Computed values

crystal & symmetry & case & functional & remark & result & lab value \\
\hline
Mn5FeSn2 & Amm2 & P = 10 GPa & PBEsol & - & lattice constant a 4.161 Å; lattice constant b 5.272 Å; lattice constant c 9.125 Å; density 9.423 g/cm³; mean distance to the nearest neighbour 2.460 Å; shortest distance from Sn to its first shell of neighbours 2.635 Å & - \\
ordered CdS0.5Se0.5 & Cm & - & r2SCAN & - & mean electron effective mass 0.12 electron masses & - \\
In2GaAlO6 & P-6m2 & (11-20) in-plane biaxial strain of -1% & PBEsol & without LO-TO splitting & highest zone-center phonon frequency 738 cm⁻¹ & - \\
B2 NiAl & - & P = 1.5 GPa & MEAM (force field) & - & volume 11.8 Å³ per atom & NiAl (Pm-3m) at ambient pressure: volume = 11.96 Å³/atom (diffraction) \\
Mg2GeSiN4 & Pc & -1.5% uniaxial strain parallel to [010] & PET-OMat-S (machine-learned potential) & - & energy relative to the unstrained cell 1.823 meV/atom; uniaxial stress, positive in tension -3.364 GPa & - \\
GeSSe & - & 2D sheet, in the unit cell of SnSSe & HSE06 & - & electron affinity 5.74 eV & - \\
CdSnN2 & R3m & in the unit cell of ZnSnN2 & MACE-MPA-0 (machine-learned potential) & without LO-TO splitting & highest zone-center phonon frequency 713 cm⁻¹ & - \\
NaCl-type NaI & - & - & r2SCAN & - & mean electron effective mass 0.28 electron masses & - \\
Y2Sc2InN5 & R3m & - & r2SCAN & - & computed band gap 0.97 eV & - \\
W3MoS7Te & - & 2D sheet, under an in-plane biaxial strain of -2.4% & r2SCAN & - & energy relative to the unstrained cell 20.00 meV/atom; mean in-plane stress, positive in tension -4.574 N/m & - \\
InCrO3 & R3c & +2% biaxial strain in the (10-10) plane, other dimensions held & PBE & - & net magnetic moment 0.60 μB per atom & - \\
nevskite (BiSe) & P-3m1 & +0.5% biaxial strain in the (0001) plane & PBE+D3(BJ) & - & volume 29.2 Å³ per atom & unstrained BiSe (Fm-3m): volume = 26.87 Å³/atom (diffraction) \\